Relaxed structures from a DFT study of interstitial Cl in WS2 (P63/mmc)

They can include metastable forms and reference structures, such as a clean host or a free molecule. Learned potentials proposed many of the starting structures, and made any amorphous part.

A periodic cell (ClS36W18, charge +1), relaxed in r2SCAN+rVV10:
55
Lattice="9.5115 0 0 4.7557 8.2372 0 0 0 12.4942" pbc="T T T"
Cl 2.388 1.38 0.012
S 7.938 0.93 1.724
S 6.354 3.67 1.721
S 9.527 3.67 1.715
S 4.774 6.41 1.723
S 7.94 6.421 1.714
S 11.105 6.413 1.715
S 4.78 0.941 1.77
S 3.205 3.67 1.771
S 1.586 0.917 1.96
W 6.36 1.834 3.296
W 9.476 1.87 3.323
W 4.77 4.59 3.295
W 7.946 4.589 3.271
W 11.106 4.579 3.286
W 6.357 7.27 3.325
W 9.52 7.328 3.286
W 12.691 7.325 3.272
W 3.216 1.856 3.369
S 6.371 3.679 4.838
S 11.112 6.415 4.829
S 1.581 0.915 4.878
S 4.801 0.911 4.874
S 7.925 0.906 4.855
S 3.189 3.705 4.873
S 9.518 3.697 4.855
S 4.748 6.41 4.857
S 7.96 6.397 4.855
S 3.204 1.847 7.636
S 9.496 1.851 7.639
S 6.352 7.295 7.64
S 6.371 1.856 7.658
S 4.793 4.59 7.656
S 7.94 4.585 7.684
S 11.092 4.602 7.657
S 9.534 7.303 7.659
S 12.681 7.321 7.675
W 1.57 0.906 9.145
W 4.82 0.893 9.19
W 7.936 0.928 9.216
W 3.184 3.729 9.188
W 6.361 3.674 9.241
W 9.532 3.671 9.226
W 4.77 6.409 9.218
W 7.946 6.42 9.227
W 11.106 6.411 9.242
S 3.199 1.846 10.556
S 9.516 1.821 10.742
S 6.335 7.329 10.742
S 6.358 1.832 10.789
S 4.766 4.589 10.789
S 7.947 4.586 10.798
S 11.112 4.578 10.798
S 9.525 7.33 10.798
S 12.698 7.33 10.792
